Simulation summary

Crystal; Space group; System; Theory; Remark; Result; experiment
TaBa2ScO6; Amm2; -; DFT (r2SCAN); -; formation energy -3.48 eV/atom; -
NiCoSi4; P4/mmm; biaxial ε∥ = -1%, (001) plane; PET-MAD-S 1.6 (machine-learned potential); without LO-TO splitting; ω_max(Γ) 395 cm^-1; -
SnW3S6Se2; Pm; biaxial ε∥ = +3%, (001) plane; rev-vdW-DF2; -; calculated electronic band gap 0.00 eV; -
anti-Ruddlesden–Popper Ca4As2O; I4/mmm; -; DFT-PBE; -; calculated smallest direct gap 1.408 eV; -
ZnNi4; R-3m; -; MACE-MPA-0 (machine-learned potential); -; volume per atom 11.4 Å³ per atom; -
Ti3HfO8; Cmmm; biaxial ε∥ = +3%, (100) plane; DFT-PBEsol; -; volume per atom 11.4 Å³ per atom; -
CoFe2MnB2; Cm; -; SevenNet-0 (machine-learned potential); -; lowest zone-centre optic mode frequency (negative when imaginary) 130.9 cm^-1; -
theta-Al2O3; -; uniaxially strained by -1% along [001]; PET-OMAD-S (machine-learned potential); -; "ΔE vs. the undeformed cell 0.876 meV/atom; tension-positive uniaxial stress -3.017 GPa"; -
Sn4InPdY2; P4/mmm; uniaxially strained by -1.5% along [110]; PET-OMat-S (machine-learned potential); -; volume per atom 24.0 Å³ per atom; -
Au3PtCo2Fe2; P4mm; -; DFT-PBE; -; "DOS near EF (about ±0.2 eV) 0.589 states/eV per atom; electron spin polarization in an energy window around EF -50.53 %; max. atomic spin moment ms 3.025 μ_B"; -
K2SbNbO6; Pmm2; biaxial ε∥ = -3%, (100) plane; RPBE; -; electron effective mass 0.26 m_e; -
TiCoF6; Fm-3m; -; r2SCAN+rVV10; not the ground state; "electron spin polarization in an energy window around EF -100 %; max. atomic spin moment ms 2.659 μ_B"; -
B2NP; R3m; -; DFT-PBE; without LO-TO splitting; ω_max(Γ) 971 cm^-1; -
Hg4Se3Te; P3m1; same cell size and shape as Cd4Se3Te; DFT (r2SCAN); -; "mean nearest-neighbour (NN) spacing 2.680 angstrom; Hg-site bond length averaged over the 4 nearest neighbours 2.704 angstrom"; -
AlIn3N4; C2/m; uniaxially strained by +2% along [001]; HSE06@PBE; -; calculated electronic band gap 1.49 eV; -
Ga5P3As2; R3m; -; SevenNet-l3i5 (machine-learned potential); -; B0 66 GPa; -
Mn2SeTe; P-6m2; biaxial ε∥ = +1.2%, (0001) plane; DFT-PBEsol; doubtful; DOS near EF (about ±0.2 eV) 0.090 states/eV per atom; -
wurtzite InAs; -; uniaxially strained by -2% along [1-100]; DFT-PBE; -; calculated electronic band gap 0.00 eV; InAs (wurtzite, P63mc): band gap = 0.48 eV (nanostructure, 10 K, polarized photocurrent spectroscopy)
CoFeSi4; R-3m; +2.4% biaxial (0001) strain at constant perpendicular cell length; DFT (LDA); -; DOS near EF (about ±0.2 eV) 0.615 states/eV per atom; -
MoZrSnSe6; P3m1; -; rev-vdW-DF2; -; formation energy -0.64 eV/atom; -
Al3Co; P4/mmm; biaxial ε∥ = +1.6%, (001) plane; PET-OMat-S (machine-learned potential); -; "ΔE vs. the undeformed cell 6.566 meV/atom; mean biaxial stress (tension positive) 3.970 GPa"; -
Pb2SiC; Cm; -; MACE-MPA-0 (machine-learned potential); -; formation energy 0.62 eV/atom; -
BiGa; P6_3/mmc; -; r2SCAN+SOC; doubtful: it relaxed to a cell whose proportions differ from the given one's by over 8%; formation energy 0.14 eV/atom; -
In2Ag3Ni3; Pm; -; PET-OMat-S (machine-learned potential); -; B0 109 GPa; -